DFT results

compound	space group	system	functional	result	measured
Pb2HfZrO6	P4/mmm	-	DFT-PBEsol	volume 14.1 Å³ per atom	-
L10 FePt	P4/mmm	+0.8% biaxial strain in the (001) plane	DFT-PBE	density of states within about 0.2 eV of the Fermi level 0.689 states/eV per atom; mean Fermi velocity 4.763 10⁵ m/s; spin polarisation near the Fermi level -44.11 %; largest spin moment on one atom 2.957 μB; energy relative to the unstrained cell 1.812 meV/atom; mean in-plane stress, positive in tension 2.195 GPa	FePt (P4/mmm): ordered moment 2.8 μB (for Fe, by neutron diffraction, on a bulk sample)